First-principles data

ordered Mg$_{0.5}$Cd$_{0.5}$Se in P4/mmm, No. 123 / GGA-PBEsol / density of states within about 0.4 eV of the Fermi energy: 0.188 states/eV per atom
IrGe in P6$_3$/mmc, No. 194 / optB88-vdW / density of states within about 0.4 eV of the Fermi energy: 0.352 states/eV per atom
RhMn$_3$Ti$_2$Zr$_2$ in P4/mmm, No. 123, (4,4) superlattice / PBEsol+DMFT (remark: doubtful: the result may owe much to the strain of another method's geometry) / largest long-lived d-shell local moment in the paramagnetic state: 2.769 μB / largest instantaneous d-shell magnetic moment: 3.176 μB
cubic SrF2 in Fm-3m / LDA / V/N: 15 A^3/atom; vs experiment: volume = 16.26 Å³/atom (diffraction)
MgCaSrBa in Pmm2, No. 25, (3,3) superlattice / GGA-PBEsol / V/N: 43 A^3/atom
CrInFCl$_2$ in P4/mmm, No. 123 / r²SCAN / V/N: 21 A^3/atom
IrCrNb$_2$ in P4/mmm, No. 123 / GGA-PBEsol / ΔE$_f$: -0.2 eV/atom
GePbC in I4$_1$md, No. 109 / LDA (remark: doubtful: it includes the strain energy of another functional's geometry) / ΔE$_f$: 1.0 eV/atom
AlGaTeSSe in Pc, 2 + 2 superlattice / PET-OMAD-S (machine-learned potential) / ΔE$_f$: -0.6 eV/atom
CdTi$_2$ in I4/mmm, No. 139 / r²SCAN+rVV10 (remark: doubtful: it includes the strain energy of another functional's geometry) / ΔE$_f$: -0.1 eV/atom
ScSbIn$_2$O$_6$ in R3, No. 146, (1,1) superlattice / r²SCAN / density: 6.241 g cm⁻³ / avg. NN distance r$_{NN}$: 2.149 Å / a: 5.604 Å / c: 14.45 Å / average bond length from Sb to its 3 closest atoms: 2.281 Å / average bond length from Sc to its 3 closest atoms: 2.155 Å
MoP in Pnma / HSE / V/N: 14 A^3/atom; vs experiment: MoP (P-6m2): volume = 14.35 Å³/atom (diffraction)